When WC-type NbN (uniaxial [112̄0] strain of -2%) is calculated with AM05, the atomic volume is 10.6 A^3/atom. When unstrained NbN (P-6m2) is measured, the volume is 10.44 Å³/atom (diffraction).
When Y₃Ag₂ (#65) is calculated with HSE, the atomic volume is 27.1 A^3/atom.